According to r2SCAN+D3(BJ), Ar (argon) (Im-3m, No. 229) (at 2 GPa) has a volume of 29.2 Å³ per atom.
At the HSE12s level, SmRhP (I41md) (on the lattice of LaRhP) shows a computed band gap of 0.00 eV.
According to HSE06, Ta2Ir5RuGe4 (tantalum iridium ruthenium germanide) (I4/mmm, No. 139) has a computed band gap of 0.00 eV.
According to r2SCAN, In4B2P5As (P3m1, No. 156) has a volume of 21.4 Å³ per atom.
According to TASK, Mg2MoO5 (Cmcm) has a computed band gap of 2.32 eV.
According to rMS-RPBEl, low cristobalite (silica) (+4.5% shear strain between [001] and [110]) has a hole mass (harmonic mean over directions) of 1.671 m_e, an energy relative to the unstrained cell of 7.717 meV/atom and a shear stress of 3.481 GPa.
According to PBEsol, intermetallic NiSn8 (P-62m, No. 189) has a lowest optical phonon at the zone centre (negative if imaginary) of 38.64 cm⁻¹.
According to TASK, ordered In0.6Al0.3Ga0.1P (Pm, No. 6) has a computed smallest direct gap of 2.104 eV.
At the r2SCAN+rVV10 level, H5NCl2 (Imm2) shows an electron effective mass of 0.46 electron masses.
According to SOGGA, Fe2Pd3Pt2Ni (Amm2) (-4.5% uniaxial strain along [010]) has a volume of 13.1 Å³ per atom.
According to rev-vdW-DF2, anorpiment (arsenic(III) sulfide) (at 1 GPa) has a volume of 23.0 Å³ per atom. Experimentally, As2S3 (P-1) at ambient pressure has a volume of 24.42 Å³/atom (diffraction).
According to optB86b-vdW, intermetallic Pd4Ag2ZnGa (P4/mmm, No. 123) (on the lattice of Pd4Ag2ZnHg) has a density of states within about 0.2 eV of the Fermi level of 0.297 states/eV per atom.